{"compound": "FePd3", "space_group": "Pmmm", "system": "(110) surface, 4.5 Å film", "method": "PBE", "remark": "doubtful: differences from other cells or methods may come from unequal k-meshes, smearings or other settings", "maximum atom-resolved spin moment [μ_B]": 3.259}
{"compound": "rock-salt ClCs (001)", "space_group": "Fm-3m", "system": "6.9 Å slab", "method": "PBEsol", "CBM depth below vacuum [eV]": 1.07}
{"compound": "Na4O8SSe", "space_group": "F222", "method": "PBE", "average bond length from Se to its 4 closest atoms [angstrom]": 1.675}
{"compound": "GeNiPdSi", "space_group": "Pmc21", "system": "Cu on the Ni site (Cu_Ni), 1 out of 8", "method": "PBEsol", "ΔE_sub [eV]": 1.10}
{"compound": "Sc3InAlN5", "space_group": "I4mm", "system": "(110) surface, 8.9 Å film", "method": "PBE", "CBM depth below vacuum [eV]": 3.01}
{"compound": "chalcopyrite CdSnP2", "space_group": "I-42d", "system": "(110) surface, 4.2 Å film", "method": "PBEsol", "CBM depth below vacuum [eV]": 4.23, "experimental value": "CdSnP2 (chalcopyrite, I-42d): electron affinity 4.41 eV"}
{"compound": "AlCl2CrO2", "space_group": "Pmm2", "method": "LDA+U", "maximum atom-resolved spin moment [μ_B]": 3.025}
{"compound": "rhombohedral Sb2Se3", "space_group": "R-3m", "system": "sheet, 2 layers", "method": "PBE+D3(BJ)", "calculated Eg (direct) [eV]": 0.334, "experimental value": "bulk Sb2Se3 (orthorhombic, Pnma): smallest direct gap 1.17 eV (298 K)"}
{"compound": "ZrN", "space_group": "P63/mmc", "system": "(10-10) surface, 5.5 Å film", "method": "PET-OMAD-S (machine-learned potential)", "surface energy σ [J/m2]": 2.05}
{"compound": "As2GaIn3N2", "space_group": "Pm", "method": "PBEsol", "average bond length from In to its 2 closest atoms [angstrom]": 2.184, "average bond length from Ga to its 2 closest atoms [angstrom]": 2.100}
{"compound": "O2Zr (100)", "space_group": "C2/m", "system": "12.6 Å slab", "method": "PBEsol", "valence band maximum below the vacuum level [eV]": 7.18}
{"compound": "orthorhombic GePt", "method": "PBEsol", "a [angstrom]": 5.740, "length of lattice vector b [angstrom]": 3.701, "lattice constant c [angstrom]": 6.093, "crystal density [g/cm3]": 13.74, "average nearest-neighbor distance [angstrom]": 2.486, "closest atom–atom distance [angstrom]": 2.486, "experimental value": "a = 5.719, b = 3.697, c = 6.084 Å (diffraction, on the paper's own axes)"}
{"compound": "Ga4Se3Te", "space_group": "P2/m", "system": "sheet, 2-layer", "method": "PBE+D3(BJ)", "cleavage energy [J/m2]": 0.29}
{"compound": "spinel Al2Se4Zn", "method": "PBEsol", "ε(0)": 12.9}
{"compound": "Li2ClI", "space_group": "R-3m", "system": "(11-20) surface, 8.0 Å film", "method": "PBE", "average nearest-neighbor distance [angstrom]": 2.460, "vertical distance between the film's topmost and bottommost nuclei [angstrom]": 7.255, "closest atom–atom distance [angstrom]": 2.323}
{"compound": "IrRu", "system": "(0001) film, t_film ≈ 9 Å, surface ∥ parent {0001}_hex, Ag replacing the outermost Ir", "method": "PBEsol", "average nearest-neighbor distance [angstrom]": 2.613, "vertical height h between the lowest and highest atoms [angstrom]": 6.769, "distance from a substituent to the closest unsubstituted atom of the slab [angstrom]": 2.865}